Q: What does DFT-LDA give for AlCu (P-1)?
A: The density of states within about 0.2 eV of the Fermi level is 0.224 states/eV per atom.

Task: estimate the r2SCAN meta-GGA result for Ca3ZrCAs2 (P-6m2, hexagonal).
Answer: density of states within about 0.2 eV of the Fermi level 0.304 states/eV per atom

Q: What does AM05 give for CaRuO3 (I4/mcm)?
A: The density of states within about 0.2 eV of the Fermi level is 0.793 states/eV per atom, the spin polarisation near the Fermi level is -4.47 % and the largest spin moment on one atom is 0.042 μB.

Task: estimate the r2SCAN meta-GGA result for ordered Ta0.5Nb0.5C (P-6m2, hexagonal).
Answer: density of states within about 0.2 eV of the Fermi level 0.408 states/eV per atom and mean Fermi velocity 6.501 10⁵ m/s

Q: What does LAK give for BaAs2 (P6/mmm, hexagonal)?
A: The density of states within about 0.2 eV of the Fermi level is 0.470 states/eV per atom.

Q: What does DFT (PBEsol) give for HfTa3C4 (C2/m, monoclinic) (biaxially strained by -2% in the (100) plane)?
A: The density of states within about 0.2 eV of the Fermi level is 0.272 states/eV per atom, the energy relative to the unstrained cell is 18.79 meV/atom and the mean in-plane stress, positive in tension is -13.64 GPa.

Q: What does WC give for Pt2Ni2GeSi3 (Pm, monoclinic) (-1.5% axial strain in the [100] direction)?
A: The density of states within about 0.2 eV of the Fermi level is 0.267 states/eV per atom.

Q: What does DFT (PBEsol) give for CaMnBi2 (P4/nmm, tetragonal) (biaxially strained by +1.2% in the (100) plane)?
A: The density of states within about 0.2 eV of the Fermi level is 0.345 states/eV per atom, the largest spin moment on one atom is 3.654 μB and the mean in-plane stress, positive in tension is 0.669 GPa.
Experiment gives unstrained CaMnBi2 (P4/nmm) an ordered moment of 3.68 μB (single crystal, for Mn, 50 K, single-crystal neutron diffraction).

Q: What does r2SCAN meta-GGA give for ScAuGe (P6_3mc, hexagonal) (biaxially strained by +2% in the (11-20) plane) (remark: doubtful: the average over energy may be far from the value at the Fermi level itself, and can even change the other way)?
A: The density of states within about 0.2 eV of the Fermi level is 0.344 states/eV per atom.

Q: What does PBE+rVV10L give for Zr2GaS3 (P-3m1, trigonal) (pressure: 0.5 GPa)?
A: The density of states within about 0.2 eV of the Fermi level is 0.294 states/eV per atom.

Task: estimate the DFT-LDA result for BeGeSb2 (R3m).
Answer: density of states within about 0.2 eV of the Fermi level 0.131 states/eV per atom

Task: estimate the r2SCAN meta-GGA result for body-centered cubic vanadium metal.
Answer: density of states within about 0.2 eV of the Fermi level 1.673 states/eV per atom, mean Fermi velocity 4.124 10⁵ m/s, Drude plasma energy (mean over directions) 8.188 eV and resistivity times mean free path, ρλ (mean over directions) 3.535 10⁻¹⁶ Ω m²
Experimentally, it has a plasma energy of 5.29 eV (from infrared Drude fit, optical).